Calculated properties

r2SCAN+rVV10 run on U3Os3Sb4 [I-43d], no spin finished: calculated density = 13.71 g/cc, E_coh per atom = 5.67 eV per atom, total density of states (TDOS) at E_F = 0.129 per eV per atom
r2SCAN run on Zr5CAs3 [P63/mcm] finished: formation energy from the elements = -1.15 eV per atom
PBE run on Ca7YIr2 [Cm] finished: formation energy from the elements = -0.28 eV per atom
HSEsol run on BaLu2Se4 [P2/m] finished: volume = 30.3 Å³/atom [experiment: BaLu2Se4 (Pnma): volume 27.54 Å³/atom (293 K, diffraction)]